| compound | space group | case | functional | remark | result | lab value |
|---|---|---|---|---|---|---|
| hexagonal intermetallic Co3Pd4Ni | P-6m2 | Ag_Pd defect (site 2 of 2), x_Ag = 2.78% | GGA-PBEsol | - | a-axis length 2.647 Å; cell length c 16.84 Å; average nearest-neighbor distance at the 12-coordinate dopant site 2.689 Å; relative change in volume per atom 0.149 % | - |
| tetragonal silver indium aluminum selenide (Ag3InAl2Se6) | I-4 | Zn_Al defect (site 3 of 3), 1 out of 4 | r²SCAN | - | a-axis length 6.035 Å; cell length c 33.83 Å; average nearest-neighbor distance at the 4-coordinate dopant site 2.444 Å; relative change in volume per atom -0.272 % | - |
| rhombohedral vanadium ruthenium nickel silicide (V3RuNi3Si5) | R3m | - | r²SCAN | - | a-axis length 3.823 Å; cell length c 39.61 Å | - |
| α-PbO2-type germanium dioxide | - | Bi_Ge defect, 1 out of 8 | r²SCAN | - | a-axis length 4.428 Å; b-axis lattice constant 5.429 Å; cell length c 4.897 Å; average nearest-neighbor distance at the 6-coordinate dopant site 2.153 Å; relative change in volume per atom 7.463 % | - |
| L12 TiCo3 | Pm-3m | Ca_Ti defect, 1 out of 8 | r²SCAN | doubtful | a-axis length 3.620 Å; average nearest-neighbor distance at the 12-coordinate dopant site 2.649 Å; relative change in volume per atom 2.890 % | - |
| hexagonal intermetallic YCu2Zn3 | P6/mmm | Sc_Y defect, 1 out of 6 | GGA-PBEsol | - | a-axis length 5.056 Å; cell length c 4.117 Å; average nearest-neighbor distance at the 18-coordinate dopant site 3.117 Å; relative change in volume per atom -0.906 % | - |
| ZrTi7C4 | Pm | - | r²SCAN | - | a-axis length 5.209 Å; b-axis lattice constant 6.229 Å; cell length c 5.388 Å | - |
| tetragonal intermetallic LaGa2Al2 | I4/mmm | Ge_Al defect, x_Ge = 25% | r²SCAN | - | a-axis length 4.308 Å; cell length c 11.06 Å; average nearest-neighbor distance at the 4-coordinate dopant site 2.654 Å; relative change in volume per atom 1.216 % | - |
| WMo2Al | P42/mmc | - | r²SCAN | - | a-axis length 4.933 Å; cell length c 4.999 Å | - |
| monoclinic Cd2Hg2SeTe3 | Pm | - | r²SCAN | - | a-axis length 7.901 Å; b-axis lattice constant 4.583 Å; cell length c 7.925 Å | - |
| tetragonal intermetallic La2Fe2In | P4/mbm | - | r²SCAN | - | a-axis length 7.438 Å; cell length c 4.349 Å | - |
| CdZn3STe3 | Pm | Hg substituting for Cd, 1 in 4 | r²SCAN | - | a-axis length 7.007 Å; b-axis lattice constant 4.285 Å; cell length c 7.384 Å; average nearest-neighbor distance at the 4-coordinate dopant site 2.734 Å; relative change in volume per atom 0.099 % | - |
| tetragonal scandium ruthenium carbide (ScRuC2) | P4/nmm | - | r²SCAN | - | a-axis length 3.561 Å; cell length c 7.366 Å; volumetric mass density 6.046 g/cm³; average distance from each atom to its closest neighbor 1.776 Å; mean bond length at the Ru site for 4-fold coordination 2.143 Å | - |
| TiSi3O8 | P3 | B substituting for Si (site 2 of 3), 1 in 9 | r²SCAN | - | a-axis length 5.086 Å; cell length c 8.807 Å; average nearest-neighbor distance at the 4-coordinate dopant site 1.451 Å; relative change in volume per atom -5.050 % | - |
| hexagonal yttrium palladium antimonide (Y2Pd6Sb3) | P-62m | - | r²SCAN | - | a-axis length 7.663 Å; cell length c 4.448 Å; volumetric mass density 8.673 g/cm³; average distance from each atom to its closest neighbor 2.668 Å; minimum atomic pair distance r_min 2.546 Å | - |
| Mn3Co2Pt2Ni5 | Pm | - | r²SCAN | - | a-axis length 5.181 Å; b-axis lattice constant 3.678 Å; cell length c 8.113 Å | - |
| rhombohedral lithium platinum silicide (Li4Pt3Si) | R32 | Sn_Si defect, 1 out of 4 | r²SCAN | - | a-axis length 7.001 Å; cell length c 16.45 Å; average nearest-neighbor distance at the 10-coordinate dopant site 2.707 Å; relative change in volume per atom 3.127 % | - |
| orthorhombic lead tin mercury telluride (PbSn2HgTe4) | Pmmm | Sb_Sn defect, 1 out of 8 | r²SCAN | - | a-axis length 4.478 Å; b-axis lattice constant 6.384 Å; cell length c 8.970 Å; relative change in volume per atom 0.654 % | - |
| cubic calcium indium oxide (CaIn5O8) | F-43m | - | r²SCAN | - | a-axis length 9.276 Å | - |
| tetragonal hafnium cobalt nickel silicide (Hf2CoNi3Si4) | P-4m2 | Bi_Si defect (next to 2 Co, 2 Ni and 1 Si), x_Bi = 6.25% | GGA-PBEsol | - | a-axis length 3.740 Å; cell length c 9.693 Å; average nearest-neighbor distance at the 5-coordinate dopant site 2.493 Å; relative change in volume per atom 2.876 % | - |
| rhombohedral vanadium tantalum niobium carbide (V2Ta3Nb2C7) | R3m | - | r²SCAN | - | a-axis length 3.115 Å; cell length c 52.81 Å | - |
| cubic Cu3AsS4 | P-43m | Li_Cu defect, 1 out of 12 | r²SCAN | - | a-axis length 5.271 Å; average nearest-neighbor distance at the 4-coordinate dopant site 2.371 Å; relative change in volume per atom 0.629 % | - |
| D019 WIr3 | - | Sc_Ir defect, 1 out of 18 | r²SCAN | - | a-axis length 5.531 Å; cell length c 4.423 Å; average nearest-neighbor distance at the 12-coordinate dopant site 2.775 Å; relative change in volume per atom 1.351 % | - |
| coloradoite (mercury telluride) | - | - | r²SCAN | - | a-axis length 6.575 Å | a = 6.462 Å |